Computed values

When beta-SnS (space group Cmcm) (+1.6% uniaxial strain along [010], other dimensions held) is calculated with DFT (LDA) (remark: doubtful: the gap is so narrow that the bands may be crossed or inverted), the computed smallest direct gap is 0.668 eV. Experimentally, unstrained SnS (α, orthorhombic) has a smallest direct gap of 1.3 eV.
When Cu$_2$CdHfSe$_4$ (space group #121) (under uniaxial strain of -0.5% in the [001] direction) is calculated with TASK, the computed smallest direct gap is 1.488 eV.
We ran HSE06+D3 on C2H6O6 (space group P21/c) (at 1.5 GPa) and found that its computed smallest direct gap is 5.544 eV.
When CsKPdSe$_2$ (space group #44) is calculated with hybrid DFT (HSE06), the computed smallest direct gap is 2.466 eV and the hole mass (harmonic mean over directions) is 0.779 m_e.
When silicon dioxide (space group #1) (+2% strain along [100], no Poisson relaxation) is calculated with hybrid DFT (HSE06), the computed smallest direct gap is 7.495 eV, the energy relative to the unstrained cell is 2.640 meV/atom and the uniaxial stress, positive in tension is 2.783 GPa. Experiment gives unstrained SiO2 (P42/mnm) an optical gap of 8.75 eV (single crystal, 290 K, optical absorption threshold).
When boron monophosphide (space group #194) (-0.75% isotropic strain within the (0001) plane) is calculated with rev-vdW-DF2, the computed smallest direct gap is 0.813 eV. In the lab, BP (F-43m) shows a smallest direct gap of 4.25 eV (film, photo- and electroreflectance).
We ran HSE06+D3 on C$_5$H$_5$ClIN (space group #11) (under uniaxial strain of -1.5% in the [001] direction) and found that its computed smallest direct gap is 3.111 eV and its hole mass (harmonic mean over directions) is 3.220 m_e.
We ran r²SCANh on SrHfPb$_2$O$_6$ (space group #99) and found that its computed smallest direct gap is 2.776 eV.
We ran hybrid DFT (HSE06) on MgLi$_2$SiSe$_4$ (space group #121) and found that its computed smallest direct gap is 3.487 eV and its median energy of the optical transitions is 7.495 eV.
We ran hybrid DFT (HSE06) on SrPdSb$_2$O$_6$ (space group #146) and found that its computed smallest direct gap is 1.543 eV.
When Ag2SnSiTe4 (space group P1) (+4.5% uniaxial strain along [010]) is calculated with r²SCANh, the computed smallest direct gap is 0.790 eV.
When Ba$_3$In$_2$As$_2$P$_2$ (space group #8) (-0.75% isotropic strain within the (001) plane) is calculated with GW (G₀W₀@r²SCAN), the computed smallest direct gap is 0.982 eV.
We ran r²SCAN0 on Mg$_2$PbHg$_2$Te$_5$ (space group #160) and found that its computed smallest direct gap is 1.576 eV.
When CdTiN$_2$ (space group #33) is calculated with hybrid DFT (HSE06), the computed smallest direct gap is 3.570 eV.
We ran mBJ on Ag$_2$SiS$_3$ (space group #9) and found that its computed smallest direct gap is 2.434 eV.
We ran GLLB-SC on Pb$_2$CaB$_6$O$_{12}$ (space group #148) and found that its computed smallest direct gap is 7.149 eV.
We ran hybrid DFT (HSE06) on Ba$_2$MgN$_6$Ge$_6$O$_6$ (space group #148) and found that its computed smallest direct gap is 3.987 eV.
When NaAu3ZrSe2S2 (space group Cmm2) (on the lattice of NaAg3ZrSe2S2) is calculated with DFT-PBEsol (remark: doubtful: the gap is so narrow that the bands may be crossed or inverted), the computed smallest direct gap is 0.313 eV.
When RuAsSe (space group #14) (at the lattice parameters of FeAsSe) is calculated with hybrid DFT (HSE06), the computed smallest direct gap is 1.806 eV and the hole mass (harmonic mean over directions) is 0.741 m_e.
We ran r²SCANh on ZnAc2O4 (space group I4/mmm) (-1% biaxial strain in the (001) plane) and found that its computed smallest direct gap is 4.200 eV.
When SnBrI (space group Pnma) (on the lattice of SnClI) is calculated with DD-RSH-CAM, the computed smallest direct gap is 3.067 eV.
We ran hybrid DFT (HSE06) on Ag$_2$HgGeSSe$_3$ (space group #8) and found that its computed smallest direct gap is 0.728 eV.
When RbCN (space group #160) (at the lattice parameters of KCN) is calculated with DFT-PBEsol, the computed smallest direct gap is 5.547 eV.
We ran hybrid DFT (HSE06) on Cs$_6$OSe$_2$ (space group #164) (pressure: 0.5 GPa) and found that its computed smallest direct gap is 2.968 eV and its median energy of the optical transitions is 6.635 eV.
We ran hybrid DFT (HSE06) on Ca3Sc3Sn2TaO14 (space group P321) (at 12 GPa) and found that its computed smallest direct gap is 4.889 eV and its hole mass (harmonic mean over directions) is 1.569 m_e.
When C3H9ClPb (space group P21/m) (at 4 GPa) is calculated with PBEsol+D3(BJ), the computed smallest direct gap is 4.192 eV.
When Sr$_2$GeO$_2$S$_2$ (space group #12) is calculated with HSE12, the computed smallest direct gap is 3.805 eV.
We ran hybrid DFT (HSE06) on ScAl$_5$B$_2$N$_8$ (space group #156) and found that its computed smallest direct gap is 3.450 eV.
We ran sX-LDA on Zn$_2$SiSe$_4$ (space group #122) and found that its computed smallest direct gap is 2.041 eV.
When LaAlSiO$_5$ (space group #15) is calculated with DFT-PBEsol, the computed smallest direct gap is 5.004 eV.
When BeCdSeTe (space group #156) is calculated with GW (G₀W₀@r²SCAN), the computed smallest direct gap is 2.512 eV.
We ran TASK on CsNa$_2$P (space group #225) and found that its computed smallest direct gap is 2.733 eV.